DFT results

We ran PBEsol on the SeSr3Te2(001) surface [Immm] (film thickness 6.9 Å) and found that its surface energy is 0.64 J/m2.
When La4O12Ti3 [R-3] is calculated with HISS, the calculated widest gap near the Fermi level is 5.310 eV and the calculated gap between filled and empty levels is 5.310 eV. Experimentally, it has a band gap of 3.9 eV (powder, diffuse reflectance).
We ran HISS on the (110) surface of VRh [P4/mmm] (9.5 Å film) and found that its density of states within about 0.2 eV of the Fermi level is 0.695 states/eV per atom.
When neutral H_i in GeHf2 [P-62m] (periodic cell with 27 atoms) is calculated with r²SCAN, the density of states within about 0.4 eV of the Fermi level is 0.379 states/eV per atom.
When neutral V_Hg (site 2 of 3) in ordered Cd0.5Hg0.5Te [Pm] (24-atom supercell, referenced to the pure elements) is calculated with r²SCAN, the defect formation energy is 1.81 eV.
When neutral V_Se (site 3 of 3) in ordered HfSnS2.5Se1.5 [Pm] (periodic cell with 24 atoms) is calculated with mBEEF (remark: doubtful: the moment doesn't fit the electron count, so bands are partly filled on this k-mesh), the calculated widest gap near the Fermi level is 0.623 eV and the calculated gap between filled and empty levels is 0.000 eV.
We ran HSE06 on N3ScY2 [Immm] and found that its volume is 13.5 Å³/atom.
We ran PBEsol on Mn4Fe4PdPtNi2 [Cm] (remark: doubtful) and found that its mean distance from Pt to its 12 nearest neighbours is 2.559 Å and its mean distance from Pd to its 12 nearest neighbours is 2.560 Å.